Computed values

1. magnesium cadmium zinc oxide MgCdZn5O7 (space group R3m), at 10 GPa: GGA-PBEsol volume 11.6 Å³ per atom
2. C10F8 (space group P21/c): HSE06+D3 volume 12.4 Å³ per atom; vs measured: volume 11.76 Å³/atom (100 K, diffraction)
3. potassium scandium niobium oxide KSc2NbO6 (space group R3): DFT-LDA volume 12.2 Å³ per atom
4. hafnium titanium carbide HfTi5C4 (space group P3m1), at 12 GPa: GGA-PBEsol volume 11.6 Å³ per atom
5. Ni2Se (space group Cmcm): vdW-DF2 volume 17.8 Å³ per atom
6. Ta4VW intermetallic (space group Pmma): PET-OMat-S (machine-learned potential) volume 17.1 Å³ per atom
7. cadmium mercury sulfide Cd2HgS3 (space group I4/mmm): r2SCAN meta-GGA volume 20.7 Å³ per atom
8. gold indium antimonide Au12In3Sb (space group Fmm2): r2SCAN meta-GGA volume 18.7 Å³ per atom